DFT results

compound & symmetry & case & theory & remark & result & experimental value \\
\hline
TeSnO$_4$ & Cmmm & - & PBEsol & - & average volume per atom 13.3 Å³ per atom & - \\
In$_2$Al$_2$P$_3$As & R3m & - & r2SCAN & - & calculated bandgap energy 1.16 eV & - \\
Hf$_2$Nb$_3$CN$_4$ & Cm & +3% shear deformation between [001] and [010] & PBEsol & - & DOS within ~0.2 eV of E$_F$ 0.359 states/eV per atom; strain energy E$_s$ 6.625 meV atom⁻¹; τ 6.369 GPa & - \\
InAl4N5 & R-3m & - & PBEsol & - & electron effective mass 0.48 m_e & - \\
Cd$_2$Ga$_2$O$_5$ & P$\bar{3}$m1 & at 6 GPa & LDA+SOC & - & calculated bandgap energy 0.59 eV & - \\
PdIr & R$\bar{3}$m & (0001) biaxial strain, ε$_∥$ = +2.4%, ε$_⊥$ = 0 & PET-OMat-S (machine-learned potential) & - & strain energy E$_s$ 28.19 meV atom⁻¹; mean in-plane normal stress in the tension-positive convention 11.79 GPa & - \\
In4AsPN2 & P-42m & - & PBEsol & - & heat of formation 0.06 eV/atom & - \\
LuVMo$_2$ & P2/m & - & PBEsol & - & average volume per atom 16.5 Å³ per atom & - \\
Al$_2$NP & P3m1 & - & PET-OMat-S (machine-learned potential) & - & average volume per atom 15.2 Å³ per atom & - \\
PbZnS$_2$ & P$\bar{6}$m2 & - & HSE06 & - & calculated minimum direct energy gap 0.988 eV & - \\
CdZnW$_2$O$_8$ & P2 & - & PBE & - & lattice parameter a 4.910 Å; b-axis length 5.973 Å; lattice parameter c 5.050 Å; calculated density 7.553 g/cc; ⟨d$_{NN}$⟩ 1.906 Å; lattice angle β of the conventional cell 91.14 deg & - \\
ordered HgS$_{0.2}$Te$_{0.8}$ & I4/mmm & at 1.5 GPa & PBE & - & average volume per atom 27.1 Å³ per atom & - \\
GaB$_2$N$_2$Sb & P3m1 & - & PET-OMAD-S (machine-learned potential) & - & lowest optical-branch frequency at the BZ center (negative for an imaginary mode) 68.89 cm⁻¹ & - \\
ordered Si$_{0.75}$Ge$_{0.25}$O$_2$ & P2 & - & LAK & - & electron effective mass 0.43 m_e & - \\
BaSrZr$_2$O$_6$ & P4/mmm & (001) biaxial strain, ε$_∥$ = +2%, ε$_⊥$ = 0 & HSE06@PBE & - & calculated bandgap energy 4.97 eV & - \\
indium monosulfide & Pm$\bar{3}$m & - & PBEsol & - & DOS within ~0.2 eV of E$_F$ 0.240 states/eV per atom; average v$_F$ 11.12 10⁵ m/s; energy per atom referenced to the I4/mcm structure 220.2 meV atom⁻¹ & - \\
NiAl$_2$ & Fm$\bar{3}$m & keeping the RhAl$_2$ lattice & LDA (VWN) & - & DOS within ~0.2 eV of E$_F$ 0.464 states/eV per atom; average v$_F$ 8.645 10⁵ m/s; max. atomic spin moment m$_s$ 0.000 μB & - \\
L12 Pt$_3$Ag & Pm$\bar{3}$m & - & WC+SOC & doubtful & DOS within ~0.2 eV of E$_F$ 0.956 states/eV per atom & - \\
CdMgCl4 & C2/m & - & BLYP+D3 & doubtful & directionally averaged hole effective mass (harmonic mean) 1.473 m_e & - \\
ordered LaSe$_{0.75}$S$_{0.25}$ & Pm$\bar{3}$m & - & WC & - & calculated bandgap energy 0.00 eV & - \\
SnGeO4 & - & sheet, -1.6% uniaxial strain along a shortest lattice vector & rSCAN & - & ionisation energy 9.02 eV & - \\
Mo6C5 & C2/m & - & PBE & - & heat of formation -0.02 eV/atom & - \\
Ru$_6$Ir & P$\bar{3}$m1 & at 6 GPa & r2SCAN & - & average volume per atom 13.4 Å³ per atom & - \\
Ga3As2Sb & P3m1 & - & PW91 & doubtful: it includes the strain energy of another functional's geometry & heat of formation -0.26 eV/atom & - \\
rubidium tellurite & C2/m & -2% isotropic strain within the (010) plane & HSE06@PBE & - & calculated minimum direct energy gap 4.951 eV & - \\
Y3InN4 & R-3m & -1.2% biaxial strain in the (0001) plane & r2SCAN & - & calculated minimum direct energy gap 1.779 eV & - \\
MoPtNi & Imm2 & under uniaxial strain of -2% in the [001] direction & PBE & - & DOS within ~0.2 eV of E$_F$ 0.678 states/eV per atom; average v$_F$ 4.339 10⁵ m/s & - \\
Pt$_2$Pd$_2$GeSi$_3$ & Pm & under uniaxial strain of -1.2% in the [100] direction & PBEsol & - & average volume per atom 15.0 Å³ per atom & - \\
TaWTe$_4$ & P$\bar{6}$m2 & - & LDA (VWN) & - & DOS within ~0.2 eV of E$_F$ 0.560 states/eV per atom & - \\
LuGaPAs & Pmm2 & - & PBEsol & - & first-shell Lu bond distance (max.) 2.693 Å & - \\
Y$_3$BiO$_4$Se$_2$ & Amm2 & -1% isotropic strain within the (010) plane & PET-MAD-S 1.6 (machine-learned potential) & - & average volume per atom 17.6 Å³ per atom & - \\
α-bismuth triborate & - & +0.75% isotropic strain within the (100) plane & mBJ & - & calculated bandgap energy 5.27 eV & unstrained BiB3O6 (C2): band gap = 4.55 eV (single crystal) \\